Computed values

When BN [P-6m2, No. 187] is calculated with rev-vdW-DF2, the volume per atom is 9 A^3/atom. Experimentally, BN (F-43m) has a volume of 5.91 Å³/atom (diffraction).

We ran RPBE on Ba2LaPO6 [Fm-3m, No. 225] and found that its volume per atom is 15 A^3/atom.